Computed values

Q: What does r2SCAN meta-GGA give for LaKCs2F6 (space group No. 14)?
A: The ρ is 4.08 g/cm3 and the cohesive energy is 4.68 eV per atom.

Task: estimate the rev-vdW-DF2 result for SrTl2O2 (space group No. 194).
Answer: ρ 8.40 g/cm3 and energy above the convex hull of competing phases 48 meV atom⁻¹

Task: estimate the r2SCAN meta-GGA result for CsRbBa2Zr2Nb2O12 (space group P-4m2).
Answer: mean atomic volume 14.2 Å³ per atom

Q: What does r2SCAN meta-GGA give for CuAlGeSiP4 (space group I-4)?
A: The shear modulus G is 60 GPa and the Young's modulus of elasticity is 149 GPa.

Task: estimate the PET-MAD corrected by r2SCAN, by classical dynamics result for Na7O6P (space group No. 33) (element: Na, temperature: 600, vacancies: 2) (remark: an upper limit).
Answer: log10 Na self-diffusivity (or upper limit) in MD simulations with a DFT-corrected force field at T = 600 K and 2% Na-site vacancy concentration -5.69 cm²/s and log₁₀ σ_Na (ionic, 600 K, 2% of Na sites vacant, value or upper limit) -0.47 log₁₀ of S/cm

Q: What does HSE06 hybrid DFT give for SnTi2O6 (space group No. 12)?
A: The theoretical minimum direct band gap is 4.10 eV, the theoretical band gap with SOC is 4.02 eV, the ρ is 4.93 g/cm3 and the energy above the convex hull of competing phases is 57 meV atom⁻¹.

In experiments on SnSe0.75S0.25 (alloy, Pnma), the band gap is 0.99 eV (77 K).
Task: estimate the HSE06 hybrid DFT result for ordered SnSe0.75S0.25 (space group No. 160).
Answer: theoretical minimum direct band gap 0.65 eV, theoretical band gap with SOC 0.46 eV, ρ 5.44 g/cm3 and energy above the convex hull of competing phases 48 meV atom⁻¹

Q: What does r2SCAN+rVV10 give for Sn2ZrO4 (space group No. 14)?
A: The mean atomic volume is 14.9 Å³ per atom.

Task: estimate the DFT (PBEsol) result for Hf4CsO7N (space group No. 15).
Answer: mean atomic volume 17.4 Å³ per atom

Q: What does r2SCAN meta-GGA give for Sn2CaLi2Te4 (space group No. 166)?
A: The E_f is -0.89 eV per atom.

Q: What does r2SCAN meta-GGA give for ZrAg2CaO4 (space group No. 13)?
A: The bulk modulus B0 is 107 GPa.

Task: estimate the DFT (PBEsol) result for Zr9N10 (space group No. 194).
Answer: mean atomic volume 11.9 Å³ per atom

Q: What does r2SCAN meta-GGA give for MgSc2C (space group No. 166) (remark: the magnetic order is undecided)?
A: The net magnetization is 0.09 μB per atom.

Task: estimate the r2SCANh result for 1T-MnO2 (space group P-3m1).
Answer: net magnetization 1.00 μB per atom

Task: estimate the r2SCAN meta-GGA result for a (110) slab of BeGeAs2 (space group No. 29).
Answer: E_surf 0.87 J m-2

Task: estimate the r2SCAN+U result for Ba4HgFe3(SO4)8 (space group P-3).
Answer: ρ 4.18 g/cm3 and energy above the convex hull of competing phases 32 meV atom⁻¹

Task: estimate the r2SCAN+rVV10 result for BaAc7Sb5Te2Se (space group R3m).
Answer: E_f -1.71 eV per atom

Task: estimate the r2SCAN+rVV10 result for V4W5Mo3O34 (space group P1).
Answer: mean atomic volume 12.6 Å³ per atom

Q: What does HSE06 hybrid DFT give for Sc4Se5S (space group C2/m)?
A: The theoretical minimum direct band gap is 0.59 eV and the theoretical band gap with SOC is 0.40 eV.

Q: What does r2SCAN meta-GGA give for In4Se5S (space group I-4m2)?
A: The shear modulus G is 17 GPa and the Young's modulus of elasticity is 47 GPa.

Task: estimate the HSE06 hybrid DFT result for IrLa3O6 (space group No. 167).
Answer: theoretical minimum direct band gap 3.69 eV and ρ 7.85 g/cm3

Q: What does r2SCAN meta-GGA give for SnGa3MgP5 (space group No. 1)?
A: The bulk modulus B0 is 76 GPa.

Task: estimate the r2SCAN meta-GGA result for Ga3Ni3Ge (space group No. 166).
Answer: E_f -0.28 eV per atom

When NbBO4 (I41/amd) is measured, the density is 5.27 g/cm³ (zircon type, X-ray density).
Q: What does r2SCAN meta-GGA give for NbBO4 (space group No. 141)?
A: The ρ is 5.23 g/cm3, the energy above the convex hull of competing phases is -53 meV atom⁻¹ and the cohesive energy is 6.80 eV per atom.

Task: estimate the r2SCAN+rVV10 result for InNi6Te (space group No. 187).
Answer: ρ 9.90 g/cm3, cohesive energy 4.33 eV per atom and DOS at EF 0.784 per eV per atom

Task: estimate the r2SCAN+U result for VMgSi2O6 (space group No. 15).
Answer: ρ 3.65 g/cm3

Q: What does r2SCAN meta-GGA give for a (010) slab of TaZn3N4 (space group No. 31)?
A: The E_surf is 0.92 J m-2.

Q: What does r2SCAN+rVV10 give for Bi2La4O (space group No. 139)?
A: The mean atomic volume is 29.7 Å³ per atom.

Q: What does r2SCAN meta-GGA give for Zr5U4C9 (space group No. 164)?
A: The bulk modulus B0 is 177 GPa.

Q: What does r2SCAN meta-GGA give for a (1-11) slab of ordered NiGe0.125Si0.875 (space group No. 2) (no spin)?
A: The E_surf is 1.72 J m-2.

Task: estimate the r2SCAN meta-GGA result for the (010) surface of TbFeAl2 (space group Cmcm).
Answer: E_surf 1.20 J m-2

Q: What does r2SCAN meta-GGA give for a (023) slab of GaHf2YN (space group No. 63)?
A: The E_vac − EF is 3.79 eV.